Calculations on ZrFe4Ag [F-43m] with r2SCAN yield a μ_Zr of -0.66 μB and a μ_Fe of 2.65 μB.
Calculations on ZnCu3Nb2 [P63/mmc] with r2SCAN yield a μ_Nb of 0.69 μB and a μ_Cu of 0.10 μB.
With r2SCAN, we obtain for Ni8Fe2Si [C2/m] a μ_Fe of 3.05 μB and a μ_Si of -0.03 μB.
With r2SCAN+U, we obtain for ZnVF6 [C2/m] a μ_V of 0.79 μB.
Calculations on Pt5Rh5Co2 [C2/m] with r2SCAN yield a μ_Co of 2.32 μB.
Calculations on AgIrYCa [P4mm] with r2SCAN yield a μ_Ir of 0.21 μB.
Calculations on TiCr3Mg2S8 [R-3m] with r2SCAN yield a μ_Cr of 2.83 μB and a μ_Ti of 0.76 μB.
In experiments on Pt3Co (Pm-3m), the ordered moment is 1.64 μB (for Co, polarized neutron diffraction). With r2SCAN, we obtain for Pt3Co [R-3m] a μ_Co of 2.22 μB.
With r2SCAN, we obtain for TiCr2Ni9 [P4/mmm] a μ_Cr of 2.61 μB.
With r2SCAN, we obtain for EuCu(SeO3)2 [C2/c] a μ_Eu of 6.43 μB and a μ_Cu of -0.42 μB.
When Pd3Co (phase not stated) is measured, the ordered moment is 2 μB (for Co, neutron diffraction). With r2SCAN, we obtain for Pd3Co [R-3m] a μ_Co of 2.26 μB.
With r2SCAN+U, we obtain for Cu5Cr2O18P4 [C2/m] a μ_Cr of 2.36 μB.
Calculations on TiTa2Se4 [C2/m] with r2SCAN yield a μ_Ti of 1.04 μB.
With r2SCAN+U, we obtain for GaMn2Sr3O9 [P-3m1] a μ_Mn of 2.49 μB.
With r2SCAN+U, we obtain for MoCd2KF8 [P2/m] a μ_Mo of 1.75 μB.
With r2SCAN, we obtain for FeCo2PtN [P4/mmm] a μ_Fe of 2.81 μB, a μ_Co of 1.61 μB, a μ_Pt of 0.38 μB and a μ_N of 0.08 μB.